We ran PET-OMat-S (machine-learned potential) on Ge1 Ru1 in Pnma and found that its mean atomic volume is 15 Å³/atom. When Mo in Im-3m is calculated with PBE, the K<sub>0</sub> is 264 GPa. When Mo (Im-3m) is measured, the bulk modulus is 272.5 GPa (bcc). We ran PBEsol on Se1 Te2 Zn3 in I-4m2 and found that its m<sub>h</sub>* (harmonic average over directions) is 0.184 m₀, its modulus of rigidity (Hill average) is 25.09 GPa, its Young's modulus (Voigt–Reuss–Hill average) is 65.27 GPa, its elastic stiffness constant C<sub>11</sub> is 95.41 GPa and its elastic stiffness constant C<sub>12</sub> is 26.19 GPa. We ran HSE06@PBE on Na5 S2 Se2 Y1 in P2<sub>1</sub> and found that its theoretical direct band gap is 3.604 eV. When hcp Cu in P63/mmc is calculated with rSCAN, the mean atomic volume is 11 Å³/atom. Experiment gives Cu (Fm-3m) a volume of 11.81 Å³/atom (diffraction). We ran HSE06@PBE on ordered Mg<sub>0.5</sub>Zn<sub>0.5</sub>O in R3m (+3% (0001) biaxial strain) and found that its theoretical direct band gap is 3.214 eV. In the lab, Mg0.5Zn0.5O (alloy, P63mc) shows a band gap of 4.5 eV (film). When Br3 La3 Mn1 in Pm-3m (ferromagnetic (110) planes stacked antiferromagnetically) is calculated with PBE, the electronic DOS in a window of about ±0.4 eV centered on the Fermi energy is 0.839 states/eV per atom, the maximum atom-resolved spin moment is 3.154 Bohr magnetons and the E − E<sub>FM</sub> (FM-initialized reference) is -136.3 meV per Mn atom. We ran PET-MAD-S 1.6 (machine-learned potential) on In1 Sb3 Se3 Te3 in Cm (remark: doubtful: it includes the strain energy of another functional's geometry) and found that its heat of formation is -0.2 eV per atom. When La1 O6 Sb1 Sc2 in R32 is calculated with CHGNet 0.3.0 (machine-learned potential), the softest optical mode frequency at q = 0 (negative if unstable) is -238.6 cm^-1. We ran PBE on a nanosheet of Re1 S4 W1 (uniaxial strain ε<sub>yy</sub> = +1%, y in-plane and ⊥ shortest lattice vector) and found that its electronic DOS in a window of about ±0.2 eV centered on the Fermi energy is 0.435 states/eV per atom. We ran PBE+rVV10L on O3 Ru1 V1 in R3c (remark: not the ground state; doubtful: it includes the strain energy of another functional's geometry) and found that its heat of formation is -1.7 eV per atom. When fluorite-type nickel disilicide (+1% (111) biaxial strain) is calculated with PW91, the electronic DOS in a window of about ±0.2 eV centered on the Fermi energy is 0.307 states/eV per atom and the average electron speed at the Fermi level is 6.805 10⁵ m/s. We ran PBE on potassium hexabromoselenate in Fm-3m (under uniaxial strain of +2% in the [111] direction) (remark: doubtful) and found that its m<sub>h</sub>* (harmonic average over directions) is 1.176 m₀. We ran PET-MAD-S 1.6 (machine-learned potential) on ordered PbS<sub>0.5</sub>Se<sub>0.5</sub> in R-3m (under uniaxial strain of -1.5% in the [1-100] direction) (remark: without LO-TO splitting) and found that its highest Γ-point phonon frequency is 189 cm^-1. When Hf1 S1 Se1 in P3m1 is calculated with optB88-vdW (remark: without LO-TO splitting), the highest Γ-point phonon frequency is 291 cm^-1. We ran PBE on Mn3 Sn3 Tm2 Zn3 in Amm2 and found that its a-axis length is 4.258 Å, its b lattice parameter is 14.27 Å and its unit-cell edge length c is 7.301 Å.